PBEsol run on SnGe₂SiO₈ in #5 finished: volume = 15.3 Å³/atom
r2SCAN+D3(BJ) run on 4H-CdI₂ finished: volume = 36.1 Å³/atom; vs experiment: CdI2 (P3m1): volume = 35.47 Å³/atom (diffraction)
PET-MAD-S 1.6 (machine-learned potential) run on SnSSe in Imma finished: volume = 25.3 Å³/atom
PET-OMat-S (machine-learned potential) run on zinc-blende SiGe finished: volume = 22.0 Å³/atom
PBE run on PdWSi in #62 finished: volume = 14.8 Å³/atom
PBEsol run on WMoZrN₃ in #36 finished: volume = 10.6 Å³/atom
PET-OMat-S (machine-learned potential) run on V₂InTlO₆ in #146 finished: volume = 25.4 Å³/atom
PBE run on Na₂K₂H₄SeS₃ in #8 finished: volume = 22.0 Å³/atom
r2SCAN+rVV10 run on HgZnTe₂ in #160 finished: volume = 31.3 Å³/atom
PBEsol run on Hf₂Ge in #140 finished: volume = 18.9 Å³/atom
r2SCAN run on AlMoGe in #153 finished: volume = 14.9 Å³/atom
PBE run on Cd4Se2TeS in Pm finished: volume = 30.3 Å³/atom
r2SCAN run on Si₂CGe in #156 finished: volume = 15.3 Å³/atom
PBE run on Ti2HfVO8 in Pm finished: volume = 17.6 Å³/atom
PET-OMat-S (machine-learned potential) run on SnPbO₃ in #63 finished: volume = 14.7 Å³/atom; vs experiment: SnPbO3 (Fd-3m): volume = 15.39 Å³/atom (diffraction)
PBE+D3(BJ) run on GaInS₂ in #164 finished: volume = 23.8 Å³/atom
PBEsol run on HfMoSi in Pnma finished: volume = 16.2 Å³/atom
r2SCAN+D3(BJ) run on gray Se finished: volume = 27.1 Å³/atom; vs experiment: volume = 27.26 Å³/atom (diffraction)
PBEsol run on K₆CTe in #12 (remark: doubtful) finished: volume = 45.4 Å³/atom
r2SCAN run on Re₄Y₂SiGeC₂ in #38 finished: volume = 15.8 Å³/atom
EAM (force field) run on L12 NiFe₃ finished: volume = 11.6 Å³/atom
r2SCAN+D3(BJ) run on Hf2ZrS4Te2 in C2/m finished: volume = 26.2 Å³/atom
PBE run on ZrHfTi₂Cr₂N₆ in #5 finished: volume = 10.3 Å³/atom
MACE-MPA-0 (machine-learned potential) run on Zr2TiSiO8 in I-4m2 finished: volume = 12.1 Å³/atom
PET-OMAD-S (machine-learned potential) run on GaAlPAs in #6 finished: volume = 21.5 Å³/atom
PBEsol run on Co2Ge in Pnma finished: volume = 11.2 Å³/atom
LDA run on WTaS₄ in #8 finished: volume = 17.3 Å³/atom
revPBE run on cubic Na₂S finished: volume = 24.5 Å³/atom; vs experiment: volume = 23.39 Å³/atom (diffraction)
PBEsol run on zinc-blende GaN finished: volume = 11.4 Å³/atom; vs experiment: GaN (P63mc): volume = 11.52 Å³/atom (diffraction)
RPBE run on rutile (TiO₂) finished: volume = 10.9 Å³/atom; vs experiment: volume = 10.41 Å³/atom (diffraction)
PBE run on RuNa₂O₃ in #12 finished: volume = 11.6 Å³/atom; vs experiment: RuNa2O3 (C2/c): volume = 11.30 Å³/atom (diffraction)
LDA run on InNiAg in #107 finished: volume = 15.3 Å³/atom